Calculated properties

Experimentally, BaCu2GeS4 (P3121) has a band gap of 2.49 eV (UV-vis diffuse reflectance). B3LYP predicts that BaCu2GeS4 [No. 152] has a calculated VBM–CBM gap of 2.49 eV.
In experiments on Be (P63/mmc), the cohesive energy is 3.36 eV per atom (sublimation energy). r2SCAN gives Be [No. 194] a cohesive energy E_coh of 3.80 eV atom⁻¹.
As measured, Co2TiAl (Fm-3m) has an ordered moment of 0.35 μB (for Co). r²SCANh predicts that Heusler Co2TiAl [Fm-3m] has a spin magnetic moment μS on the cobalt atom of 1.43 Bohr magnetons.
As measured, Ru3Sn7 (Im-3m) has a = 9.351 Å (Ir3Sn7 type (D8f)). r²SCAN0 gives Ru3Sn7 [No. 229] a unit cell dimension a of 9.303 Å.
LAK gives chalcopyrite ZnSnAs2 [I-42d] a single-crystal elastic constant C33 of 92.1 GPa, a single-crystal elastic constant C44 of 46.4 GPa and a single-crystal elastic constant C66 of 46.1 GPa.
BEEF-vdW predicts that sylvanite (AgAuTe4) (remark: the same as without the splitting, since it is a metal in BEEF-vdW) has a highest zone-centre mode frequency (LO/TO splitting included) of 155 cm-1.
In the lab, HoN (Fm-3m) shows a smallest direct gap of 1.48 eV (film, optical spectroscopy). B3LYP gives HoN [Fm-3m] (on the r2SCAN structure) (remark: 4f levels left out) a calculated VBM–CBM gap of 1.36 eV.
PBEsol predicts that ScSI [No. 59] has a unit cell dimension a of 3.853 Å, a b of 5.043 Å and a c-axis lattice parameter of 9.064 Å.
In experiments on LiH (Fm-3m), the highest zone-centre phonon is 592 cm⁻¹ (zone-centre TO phonon). rVV10 predicts that LiH [Fm-3m] (remark: without LO-TO splitting) has an ω_max(Γ) of 557 cm-1.
In the lab, Ba2YCu3O7 (Pmmm) shows a volume of 13.24 Å³/atom (diffraction). revPBE+D3 gives YBCO (Ba2YCu3O7) a V/N of 13.3 Å3/atom.
Measurements on Bi2Te3 (R-3m) find a smallest direct gap of 0.18 eV. HSE06+D3 gives rhombohedral Bi2Te3 [No. 166] a calculated min. direct gap of 0.63 eV.
When AlP (F-43m) is measured, the zone-centre TO phonon is 54.6 meV (300 K). revPBE+D3 predicts that zinc-blende AlP [F-43m] (remark: without LO-TO splitting) has an ω_max(Γ) of 453 cm-1.